Calculated properties

## cubic Ga8BiAs7 (F-43m)
r2SCAN+rVV10 results
E_f: -0.35 eV/atom

## cubic Be32OSe31 (P-43m)
r2SCAN results
E_f: -0.97 eV/atom

## CoP (Pnma)
r2SCAN results
volumetric mass density: 6.60 g/cm3
ΔE vs. competing phases: -18 meV per atom
cohesive energy Ec: 4.56 eV/atom
DOS at the Fermi level: 0.31 per eV per atom
lab value: density = 6.402 g/cm³ (x-ray)

## monoclinic MnPt11Ge24 (P2/m)
PBEsol results
atomic volume: 17.3 Å³ per atom

## trigonal CaAl2C2 (P-3m1)
r2SCAN results
atomic volume: 13.0 Å³ per atom

## In2O3 (Pnma)
a search for surface states (r2SCAN) results
remark: the crystal distorts in a learned potential
calculated energy depth to which empty surface states extend into the bandgap: 0.00 eV
calculated extent of occupied surface states into the band gap: 0.00 eV
calculated total extent of surface states into the band gap: 0.00 eV

## hexagonal Pd2Ge (P-62m), (30-32)-oriented surface
PBEsol results
surface energy per unit area: 1.46 J/m2

## hexagonal Cr2GaC (P63/mmc), Vac_Ga^0 center, Ga-rich growth conditions
r2SCAN results
defect formation energy: 2.05 eV

## cubic Ba2CaSeO6 (Fm-3m), (110)-oriented surface
r2SCAN results
surface energy per unit area: 1.20 J/m2

## defect chalcopyrite MgGa2Se4
r2SCAN results
calculated energy gap: 2.48 eV
lab value: band gap = 2.96 eV (defect chalcopyrite-like, tetragonal, powder, 300 K, UV-Vis-NIR diffuse reflectance)

## monoclinic Ca7TiIr16O48 (C2/m)
r2SCAN results
remark: the magnetic order is undecided
largest local moment: 0.72 μB
spontaneous magnetization: 0.00 T
E(lowest non-FM order) − E(FM): -27 meV per magnetic atom

## rhombohedral InNbO3 (R-3), Vac_O^0 center
r2SCAN+rVV10 results
net magnetic moment of the vacancy supercell relative to the pristine supercell: 0.00 μB

## tetragonal ordered Cd0.2Zn0.8Se (I-4m2), Vac_Zn^0 center
r2SCAN+rVV10 results
net magnetic moment of the vacancy supercell relative to the pristine supercell: 0.00 μB

## monoclinic Ti8ON3 (C2/m), Cu_i center
r2SCAN results
remark: with the framework broken
binding energy of an extra copper atom to the host lattice: -2.12 eV

## Gd3Sb5O12 (I-43m)
r2SCAN results
E_f: -2.37 eV/atom

## wurtzite MnO (P63mc)
r2SCAN+U results
magnetic moment per atom: 0.00 μB per atom